First-principles data

* TmMnGe (Pnma): r²SCAN direction-averaged CLTE at 300 K (full QHA with r2SCAN) 12.6 ppm/°C, degree of cancellation of the positive thermal expansivity contribution by negative-γ phonon modes at T = 300 K (r2SCAN meta-GGA) 0.00 %
* Zr4SiC2 (Cmcm): r²SCAN bulk resistivity at room temperature 46.6 micro-ohm cm
* ScCrTeO6 (P-31c): r²SCAN+U ΔHf -2.33 eV per atom
* Zr4N (P2/m): r²SCAN ρ 6.50 g/cm³, decomposition energy (negative if stable) 27 meV/atom, atomization energy per atom 6.31 eV per atom, density of states at the Fermi energy 0.62 per eV per atom
* Sc3As2Se (Immm): anisotropic Eliashberg theory in r²SCAN anisotropic Eliashberg Tc (r2SCAN, with any spin-orbit correction) 0.0 K
* SrGaP (Pnma): HSE06 (remark: without scattering by electrons; metallic, and in good metals electrons carry most of the heat; the lattice part leaves out scattering by electrons, so may be too high) κL along a at 300 K (HSE06, BTE) 3.23 W/m-K, κL along b at 300 K (BTE, HSE06) 5.30 W/m-K, lattice thermal conductivity along the c axis at 300 K (BTE, HSE06) 3.25 W/m-K, average isotopically pure lattice thermal conductivity at 300 K (BTE, HSE06) 3.94 W/m-K, largest eigenvalue of the κl tensor at 300 K (HSE06 + BTE) 5.30 W/m-K
* Ba4In2Te2S5 (P4/mbm): HSEsol ΔHf -1.71 eV per atom
* Ti7Al6 (R-3m), (10-14) surface: r²SCAN surface energy σ 1.78 J/m2
* Ni6ZnSb (P-6m2), (10-10) surface: r²SCAN surface energy σ 1.50 J/m2
* Li2TeCl6 (P-31m): r²SCAN+rVV10, averaged at 300 K mean hole effective mass mh* 1.76 m_0
* Cd2Ge7O16 (P-4b2): HSE06 static dielectric constant 10.1
* Li5NCl2 (R-3m): rev-vdW-DF2 cell volume per atom 13.5 Å3/atom
* NiFe2O4 (P4122), temperature: 300, grain: 20: Boltzmann equation in r²SCAN+U (remark: without scattering by spins) average lattice thermal conductivity at 300 K from the Boltzmann transport equation with r2SCAN+U 26.99 W/m-K, κ_lat along the lowest-conductivity axis (T = 300 K, BTE, r²SCAN+U) 26.32 W/m-K, lattice thermal conductivity anisotropy κ_max/κ_min at 300 K (r2SCAN+U, BTE) 1.08, r2SCAN+U direction-averaged lattice thermal conductivity κL for 20 nm grains at 300 K 5.32 W/m-K; vs experiment: NiFe2O4 (Fd-3m): thermal conductivity = 12.3 W/(m K) (polycrystal, 93.3% dense, 300 K, laser flash diffusivity)
* fluorite CeO2: r²SCAN+U ΔHf -3.82 eV per atom; vs experiment: formation enthalpy = -1089 kJ/mol (fluorite, 298 K)
* LuNbC2 (R-3m): r²SCAN bulk modulus 222 GPa
* Nd2Cu2Hg (Cmmm): r²SCAN bulk modulus 68 GPa
* Ti4AgCdC2 (P-6m2): Meep, on r²SCAN wire-grid polarisation extinction ratio for 193 nm light 19.6 dB, 193 nm transmittance as a wire-grid polarizer 31 %
* Zn3BeS4 (I-42m): r²SCAN (remark: without LO-TO splitting) highest Γ-point phonon frequency 512 cm^-1
* Mg2ZnSeS2 (Cmc21): r²SCAN+rVV10 Debye-averaged speed of sound 2.97 km s⁻¹, max. P-wave velocity VP over all directions 5.72 km s⁻¹, minimum sound velocity over all directions 2.45 km s⁻¹, longitudinal acoustic impedance of the polycrystalline aggregate 17.1 MRayl, Cahill–Watson–Pohl κL,min at T = 300 K 0.68 W/m-K
* SrGa2As2 (P21/c): HSE06, on the structure from r²SCAN+rVV10 high-frequency dielectric constant (HSE06) 11.11
* Ba3CaTiWO9 (P63mc): HSE06 magnetization M 0.00 Bohr magnetons per atom
* Mg2ZrO4 (C2/m), temperature: 300: HSE06 largest eigenvalue of the κl tensor at 300 K (HSE06 + BTE) 16.44 W/m-K, average isotopically pure lattice thermal conductivity at 300 K (BTE, HSE06) 13.21 W/m-K, proportion of heat-carrying phonon scattering due to 4-phonon interactions at 300 K (Peierls-Boltzmann equation, HSE06 hybrid functional) 10.4 %, MFP below which phonons contribute 50% of κ_lat at 300 K (HSE06, BTE) 81.6 nm, κL along a at 300 K (HSE06, BTE) 9.22 W/m-K, κL along b at 300 K (BTE, HSE06) 16.44 W/m-K
* MgTe (F-43m), temperature: 600, carriers: electrons, doping: 19: r²SCAN ratio of the maximum n-type power factor along the best axis to the worst-axis power factor at the same carrier concentration (AMSET, 600 K) 1.0, zT_max (n-type, 600 K, assumed κ_lat) 0.51, deformation potential Ξ of the conduction band 3.1 eV, clamped-ion permittivity ε∞ used for AMSET transport calculations 5.0
* RbMg4As2P (P4/mmm): r²SCAN+rVV10 ρ 3.02 g/cm³, decomposition energy (negative if stable) 26 meV/atom, atomization energy per atom 3.02 eV per atom